formula, space group, system, method, remark, result, lab value
monoclinic Ga2S3, -, "cadmium at the gallium position (site 2 of 2), substituted fraction x = 1/12", DFT-r2SCAN, doubtful, computed largest gap near EF 2.252 eV, undoped Ga2S3 (Cc): band gap = 3.2 eV
WCl3Br, "C2/m, No. 12", "selenium at the bromine position, substituted fraction x = 1/6", HISS, doubtful, computed largest gap near EF 1.218 eV; total spin moment ms of the cell 1 μB, -
InGa3S4, R3m, -, rVV10, -, computed largest gap near EF 0.693 eV; computed HOMO-LUMO energy gap ΔEHL 0.693 eV, -
PbBiO2Cl, P21/m, -, DFT-HSE06, -, computed largest gap near EF 3.161 eV; computed HOMO-LUMO energy gap ΔEHL 3.161 eV, "PbBiO2Cl (alloy, I4/mmm): band gap = 2.4 eV (absorption edge in diffuse reflectance at ambient pressure)"
Cd5STe4, "Cm, No. 8", "selenium at the tellurium position (site 4 of 4), substituted fraction x = 1/12", DFT-PBEsol, -, computed largest gap near EF 0.515 eV; computed HOMO-LUMO energy gap ΔEHL 0.515 eV, -
YGaAl6N8, "P-42m, No. 111", "scandium at the yttrium position, substituted fraction x = 1/4", GW (G₀W₀@PBE), -, computed largest gap near EF 3.610 eV; computed HOMO-LUMO energy gap ΔEHL 3.610 eV, -
TiSn3S6Se2, "C2, No. 5", "iodine at the selenium position, substituted fraction x = 1/4", DFT-HSE06, -, computed largest gap near EF 0.994 eV; computed HOMO-LUMO energy gap ΔEHL 0.000 eV, -
galena (PbS), -, "ruthenium at the lead position, substituted fraction x = 1/16", DFT-r2SCAN, -, computed largest gap near EF 0.574 eV; computed HOMO-LUMO energy gap ΔEHL 0.164 eV, "undoped PbS (galena, Fm-3m): band gap = 0.4 eV"